Computed values

Formula & Space group & Case & Method & Remark & Result & measured \\
\hline
LiMg7 & P-6m2 & - & PBEsol & - & volume per atom 22.0 Å³/atom & - \\
CeB6 & Pm-3m & +1% uniaxial strain along [111], other dimensions held & PBEsol+D3(BJ) & - & net spin moment 0.09 Bohr magnetons per atom & - \\
HfNb₂N₃ & P-3m1 & - & PBEsol & - & DOS near E_F (about ±0.2 eV) 0.415 states/eV per atom & - \\
Hf₅S₆Se₄ & P3m1 & -1% equibiaxial strain in (0001) & SevenNet-0+D3(BJ) (machine-learned potential) & - & volume per atom 22.0 Å³/atom & - \\
InAl₇N₈ & Pm & fixed GaAl₇N₈ cell & PBEsol0 & - & calculated lowest direct band-gap energy E_dir 4.718 eV & - \\
Ca₆N₂PAs & P4/mmm & - & PBEsol & - & harmonic mean of the directional hole effective masses 0.208 m_e & - \\
Ge3Si2C3 & Pm & +0.8% biaxial strain in the (100) plane & LDA & - & calculated bandgap 0.00 eV & - \\
NbWSi₄ & Amm2 & - & optB86b-vdW & - & DOS near E_F (about ±0.2 eV) 0.598 states/eV per atom & - \\
CsAlH₄ & I-4m2 & - & PBE & - & effective mass of electrons 0.48 m_e & - \\
NaBiS₂ & I4₁/amd & - & r²SCAN & - & calculated bandgap 1.05 eV & NaBiS2 (alloy, Fm-3m): band gap = 1.4 eV (nanostructure, optical absorption) \\
zabuyelite (Li₂CO₃) & C2/c & (100) in-plane biaxial strain of -2.25%, no out-of-plane cell relaxation & PBE & - & effective mass of electrons 1.84 m_e & - \\
SnSi₃Ge₄ & Pmm2 & +1% equibiaxial strain in (001) & PBE & - & lowest zone-centre optic mode frequency (negative when imaginary) 60.14 cm^-1 & - \\
VNbN2 & P-3m1 & - & MACE-MPA-0 (machine-learned potential) & - & lowest zone-centre optic mode frequency (negative when imaginary) 118.2 cm^-1 & - \\
LuInGa2O6 & R3 & - & PBEsol & - & theoretical density 7.723 g/cc; ⟨d_NN⟩ 1.991 Å; length of lattice vector a 5.247 Å; cell parameter along the c axis 14.21 Å; average distance from the Lu site to its 6 nearest neighbors 2.200 Å & - \\
BaPd₂Bi₂ & P4/mmm & - & PBEsol & without LO-TO splitting & ω_max(Γ) 167 cm^-1 & - \\
GeSi₃C₄ & P3m1 & -1.5% equibiaxial strain in (0001) & PBEsol & - & energy difference ΔE with respect to the unstrained lattice 9.124 meV atom⁻¹; ⟨σ_∥⟩ (tension positive) -9.100 GPa & - \\
Li₄Na₂HgPb & P4/mmm & +0.8% equibiaxial strain in (001) & PBEsol & - & DOS near E_F (about ±0.2 eV) 0.419 states/eV per atom; energy difference ΔE with respect to the unstrained lattice 0.219 meV atom⁻¹; ⟨σ_∥⟩ (tension positive) 0.324 GPa & - \\
Pt₃Al & Pm-3m & - & LDA & - & volume per atom 14.3 Å³/atom & - \\
CoZnO₂ & R-3m & starting from the R-3m structure & rigid-ion Morse (force field) & - & energy per atom referenced to the P3m1 structure -66.52 meV atom⁻¹ & - \\
HfBiCl & - & two-dimensional crystal & PBE & - & length of lattice vector a 3.353 Å; ⟨d_NN⟩ 2.794 Å; thickness between the outermost atoms 4.243 Å; minimum first-shell distance around Hf 2.616 Å; distance from Hf to its farthest first-shell neighbor 2.616 Å & - \\
Li2InGaO4 & P2/m & - & PBEsol & without LO-TO splitting & ω_max(Γ) 551 cm^-1 & - \\
SrTeO₃ & P2₁/m & fixed BaTeO₃ cell & PBEsol & - & ⟨d_NN⟩ 2.040 Å; average distance from the Sr site to its 7 nearest neighbors 2.761 Å & - \\
C & - & two-dimensional crystal, biaxially strained in plane by +3.2% & GFN1-xTB (tight binding) & without LO-TO splitting & ω_max(Γ) 1311 cm^-1 & - \\
W₃MoS₈ & P-6m2 & - & PET-OMat-S (machine-learned potential) & doubtful: it includes the strain energy of another functional's geometry & E_f -0.81 eV/atom & - \\
W₃GeSi₅ & Cm & uniaxial ε_[010] = +3%, ε_⊥ = 0 & LDA & doubtful & DOS near E_F (about ±0.2 eV) 0.101 states/eV per atom & - \\
t-Te & - & - & PBEsol & - & length of lattice vector a 4.318 Å; cell parameter along the c axis 5.951 Å; theoretical density 6.616 g/cc; ⟨d_NN⟩ 2.911 Å & a = 4.45, c = 5.95 Å (hexagonal, helical chains, 295 K), density = 6.24 g/cm³ (hexagonal-rhombohedral, 293 K) \\
gamma-Li₃BN₂ & - & - & LDA & - & calculated bandgap 3.23 eV & - \\
Zr2NiZnGe2 & Immm & -1.6% biaxial strain in the (010) plane & PBEsol & - & calculated bandgap 0.00 eV & - \\
SnPb₅C₄Ge₂ & P3m1 & under 2 GPa pressure & PBE & - & calculated bandgap 0.00 eV & - \\
ZrSe₂ & I4₁/amd & - & GFN1-xTB (tight binding) & - & volume per atom 25.9 Å³/atom & - \\
CoNi₂Si₆ & P-3m1 & -1.5% equibiaxial strain in (0001) & PBE & - & relative change in the (0001) interplanar spacing 0.993 % & - \\
In3Ga2P3As2 & Imm2 & - & r²SCAN & - & harmonic mean of the directional hole effective masses 0.139 m_e & - \\